Simulation summary

| formula | symmetry | functional | remark | formation energy [eV per atom] | expt. |
|---|---|---|---|---|---|
| β-silicon nitride | P6₃/m | optB88-vdW | doubtful: it includes the strain energy of another functional's geometry | -1.22 | formation enthalpy = -828 kJ/mol (powder, 298.15 K, fluorine combustion calorimetry) |
| Fe₃NiSi₂ | Amm2 | GGA-PBEsol | - | -0.35 | - |